{"compound": "tetragonal K2PbSnTe4", "space_group": "I-42m", "method": "hybrid DFT (HSE06)", "computed minimum direct band gap [eV]": 1.82}
{"compound": "MgInSe2", "space_group": "I-4", "method": "r²SCAN+rVV10", "magnetic moment per atom [μB/atom]": 0.00}
{"compound": "Cs2PaUO6", "space_group": "Fm-3m", "method": "r²SCAN+U", "B0 [GPa]": 143}
{"compound": "chalcopyrite In0.5Al0.5As", "space_group": "I-42d", "method": "r²SCAN+rVV10", "magnetic moment per atom [μB/atom]": 0.00}
{"compound": "triclinic O4Rb4Sn", "space_group": "P-1", "method": "r²SCANh", "mean atomic volume [Å3/atom]": 22.4, "experimental value": "volume 22.45 Å³/atom (293 K, diffraction)"}
{"compound": "CdTi2S4", "space_group": "Fd-3m", "method": "DFT (r2SCAN)", "site magnetic moment (max.) [μ_B]": 0.79, "μ0M [T]": 0.16, "magnitude of the spin polarization at the Fermi level [%]": 100, "energy advantage of parallel spin alignment over the best alternative arrangement [meV per magnetic atom]": 20}
{"compound": "CeNi4B", "space_group": "P6/mmm", "method": "DFT (r2SCAN)", "E_f [eV atom⁻¹]": -0.42}
{"compound": "triclinic F11Mn4", "space_group": "P1", "method": "r²SCAN+U+rVV10", "remark": "the magnetic order is undecided", "magnetic moment per atom [μB/atom]": 0.00}
{"compound": "Cu2Pd3F10", "space_group": "P21/c", "method": "r²SCANh", "computed Eg [eV]": 2.57}
{"compound": "rhombohedral Mg5Pb", "space_group": "R-3m", "method": "DFT (r2SCAN)", "E_f [eV atom⁻¹]": -0.01}
{"compound": "rhombohedral NaO2V", "space_group": "R-3m", "method": "r²SCAN+U", "ρ [g/cm³]": 4.21}
{"compound": "orthorhombic CaFe2Se4", "space_group": "Cmmm", "method": "DFT (r2SCAN)", "E_f [eV atom⁻¹]": -0.86}
{"compound": "monoclinic H4N2Na4", "space_group": "Cm", "method": "DFT (r2SCAN)", "E_f [eV atom⁻¹]": -0.28}
{"compound": "monoclinic Br7F3Nb2", "space_group": "C2", "method": "r²SCAN+rVV10", "computed Eg [eV]": 2.07}
{"compound": "Bi2IBr", "space_group": "C2/m", "method": "r²SCAN+D4", "E_f [eV atom⁻¹]": -0.44}
{"compound": "Tl4MoO5", "space_group": "P21", "method": "DFT (r2SCAN)", "magnetic moment per atom [μB/atom]": 0.00}
{"compound": "monoclinic Ca2Pt2Zn", "space_group": "C2/c", "method": "DFT (r2SCAN)", "magnetic moment per atom [μB/atom]": 0.00}
{"compound": "monoclinic Au2Cs3N12Rb3", "space_group": "C2/m", "system": "gap: HSE06, wavelength: 589, thickness: 500", "method": "r²SCAN+rVV10", "computed Kane energy parameter of the lowest vertical band-to-band transition [eV]": 0.00}
{"compound": "CaPt2In", "space_group": "Pmma", "method": "DFT (r2SCAN)", "ρ [g/cm³]": 10.70, "cohesive energy of the solid [eV atom⁻¹]": 4.76, "density of states at the Fermi level [per eV per atom]": 0.44}
{"compound": "orthorhombic F3PS", "space_group": "Pnma", "method": "r²SCAN+D3", "mean atomic volume [Å3/atom]": 18.5}
{"compound": "kesterite Cu2S4SiZn", "method": "DFT (r2SCAN)", "shear elastic modulus [GPa]": 39, "E [GPa]": 101}
{"compound": "trigonal H7K2V", "space_group": "P3m1", "system": "without spin polarization", "method": "DFT (r2SCAN)", "mean atomic volume [Å3/atom]": 15.0}
{"compound": "triclinic F39K35", "space_group": "P-1", "method": "r²SCAN+rVV10", "shear elastic modulus [GPa]": 10, "E [GPa]": 26}
{"compound": "cubic CdLu3N", "space_group": "Pm-3m", "method": "DFT (r2SCAN)", "E_f [eV atom⁻¹]": -1.00}
{"compound": "tetragonal Ba3O3Si", "space_group": "P4/nbm", "method": "DFT (r2SCAN)", "E_f [eV atom⁻¹]": -2.50}
{"compound": "monoclinic AuCuI4", "space_group": "C2/c", "method": "hybrid DFT (HSE06)", "E_f [eV atom⁻¹]": -0.17}
{"compound": "Gd2MgCu2", "space_group": "P4/mbm", "method": "DFT (r2SCAN)", "E_f [eV atom⁻¹]": -0.19}
{"compound": "rhombohedral CuNaSe4Y2", "space_group": "R3m", "method": "DFT (r2SCAN)", "magnetic moment per atom [μB/atom]": 0.00}
{"compound": "tetragonal F3K3O2Tc", "space_group": "P4/mmm", "method": "DFT (r2SCAN)", "mean atomic volume [Å3/atom]": 15.8}
{"compound": "TaPdIn", "space_group": "F-43m", "method": "DFT (r2SCAN)", "magnetic moment per atom [μB/atom]": 0.00}
{"compound": "triclinic Li3NaO5W", "space_group": "P-1", "method": "DFT (r2SCAN)", "E_f [eV atom⁻¹]": -2.33}
{"compound": "tetragonal Ba2IO3Ru", "space_group": "P4/nmm", "method": "r²SCAN+rVV10", "E_f [eV atom⁻¹]": -2.07}